First-principles data

Within r²SCAN, MgTa2Zr in P4mm is found to have a formation energy from the elements of 0.2 eV atom⁻¹.
ordered Sn0.75Ge0.25S0.5Se1.5 in P3m1 was studied in HSE06+D3(BJ), where its formation energy from the elements equals -0.4 eV atom⁻¹.
Within HSE, La3As2O in Immm (remark: without LO-TO splitting) is found to have a highest phonon wavenumber at q = 0 (without LO–TO splitting) of 217 cm-1.
Within PET-OMAD-S (machine-learned potential), Pd4Zn2InSn in P4/mmm is found to have a C44 of 58.89 GPa, a νH of 0.399, a longitudinal wave speed cL in a polycrystal of 4.125 km/s, a transverse elastic wave velocity in the polycrystal of 1.690 km/s and a θD^el of 228.2 K.
Within r²SCAN, Mg3Sc2Ru in P4/mmm is found to have a cell volume per atom of 21 Å³/atom.
ordered Pd2In0.5Ga0.5Al2 in C2/m was studied in SOGGA, where its cell volume per atom equals 16 Å³/atom.
Within HSE, La3Sb2Te in P-3m1 is found to have a theoretical energy gap of 0.0 eV.
Within r²SCAN, PtBiS in P213 is found to have a density ρ of 11.29 g cm⁻³, an average nearest-neighbour interatomic distance of 2.591 Å, a lattice parameter a of 6.355 Å and an average nearest-neighbor distance at the 6-coordinate Pt site of 2.648 Å.
Within r²SCAN, Ta2P3 in P-6m2 (remark: doubtful) is found to have a c-axis resistivity–mean free path product of 19.61 10⁻¹⁶ Ω m².
Within r²SCAN, δ′-Ti2N is found to have a formation energy from the elements of -1.5 eV atom⁻¹. Experimentally, Ti2N (P42/mnm) has a formation enthalpy of -1.373 eV/atom (handbook value quoted as experimental).
Within HSE, SiSn in P63mc (-0.5% biaxial strain in the (0001) plane) is found to have a lowest zone-centre optic mode frequency (negative when imaginary) of 38.17 cm-1.
Within modified Tersoff (force field), hexagonal diamond Si in P63/mmc (+4.5% shear strain between [1-100] and [0001]) is found to have an energy difference ΔE with respect to the unstrained lattice of 7.332 meV per atom and a τ_shear of 2.551 GPa.
Pt2CoAl3 in P4/mmm was studied in PBEsol+DMFT, where its largest persistent d-electron local moment in the paramagnet equals 0.234 Bohr magnetons, its maximum short-time (τ = 0) d-shell moment equals 1.323 Bohr magnetons and its m*/m_band equals 1.227.
WPt2 in Immm (-2.25% [100] uniaxial strain, lateral dimensions fixed) was studied in EAM (force field) (remark: without LO-TO splitting), where its highest phonon wavenumber at q = 0 (without LO–TO splitting) equals 138 cm-1.
Cd2SnGeP4 in I-4 was studied in r²SCAN (remark: without LO-TO splitting), where its highest phonon wavenumber at q = 0 (without LO–TO splitting) equals 366 cm-1.
Within PET-MAD-S 1.6 (machine-learned potential), ordered Mg2PtSn0.5Ge0.5 in P-6m2 (remark: without LO-TO splitting) is found to have a highest phonon wavenumber at q = 0 (without LO–TO splitting) of 321 cm-1.
ordered Cd0.8Hg0.2Se0.2Te0.8 in I-4 was studied in B3LYP, where its theoretical energy gap equals 1.3 eV.
ScTi2Co3 in P4/mmm was studied in GGA-PBEsol, where its density of states N(E) averaged over approximately EF ± 0.4 eV equals 1.011 states/eV per atom.
LaGaSi in C2/m was studied in HSE, where its formation energy from the elements equals -0.7 eV atom⁻¹.
Within PET-OMAD-S (machine-learned potential), Ge3Si11 in R3m is found to have a cell volume per atom of 21 Å³/atom.
YScCTe in P6_3mc was studied in GGA-PBEsol, where its room-temperature resistivity equals 59 μΩ-cm.
Within PET-OMAD-S (machine-learned potential), M-YTaO4 is found to have a cell volume per atom of 12 Å³/atom. As measured, YTaO4 (P2/c) has a volume of 12.21 Å³/atom (diffraction).
TaCu2In in Fm-3m (+1% isotropic strain within the (110) plane) was studied in HSE, where its theoretical energy gap equals 0.0 eV.
Ti2RuPdGa2 in P-6m2 (at 12 GPa) was studied in r²SCAN, where its lowest zone-centre optic mode frequency (negative when imaginary) equals 29.63 cm-1.